First-principles data

We ran GGA-PBE on inverse perovskite InLu₃N and found that its volume is 21 Å³/atom. Experiment gives it a volume of 20.39 Å³/atom (diffraction).
We ran rigid-ion Morse (force field) on BaCaO₆Ti₂ (space group P4/mmm, No. 123) (uniaxial [001] strain of +1%) and found that its volume is 12 Å³/atom.
We ran r²SCAN on Hf₂NbO₉Pb₃ (space group P4/mmm, No. 123) and found that its volume is 14 Å³/atom.
When alpha-tin monoxide (under biaxial strain of +2.4% in the (001) plane) is calculated with rev-vdW-DF2, the volume is 18 Å³/atom. Experiment gives unstrained SnO (P4/nmm) a volume of 17.48 Å³/atom (diffraction).
We ran LDA+U on tin dioxide (SnO₂) (space group P3₂21, No. 154) and found that its volume is 14 Å³/atom. Experimentally, SnO2 (P42/mnm) has a volume of 11.91 Å³/atom (diffraction).
We ran rigid-ion Morse (force field) on ordered Mg₀.₂₅Zn₀.₇₅O (space group Amm2, No. 38) (uniaxial [010] strain of -2.4%) and found that its volume is 12 Å³/atom.
We ran MEAM (force field) on Co₂FeMnNi₄ (space group Pmm2, No. 25) (under biaxial strain of +0.5% in the (010) plane) and found that its volume is 11 Å³/atom.
We ran SevenNet-0 (machine-learned potential) on C₂NbSc (space group R3̄m, No. 166) and found that its volume is 12 Å³/atom.
When Na2La2Ti3O10 (space group I4/mmm) (at 2 GPa) is calculated with PET-OMAD-S (machine-learned potential), the volume is 12 Å³/atom. Experimentally, Na2La2Ti3O10 (I4/mmm) at ambient pressure has a volume of 12.36 Å³/atom (diffraction).
We ran GGA-PBEsol on Ge₃NbSi₃Ta₂ (space group C2, No. 5) (uniaxial [100] strain of +1.5%) and found that its volume is 15 Å³/atom.
When In4P2NSb (space group R3m) (+0.5% biaxial strain in the (0001) plane) is calculated with PET-OMat-S (machine-learned potential), the volume is 26 Å³/atom.
We ran SevenNet-0 (machine-learned potential) on O₄SnTi (space group Cmmm, No. 65) and found that its volume is 12 Å³/atom.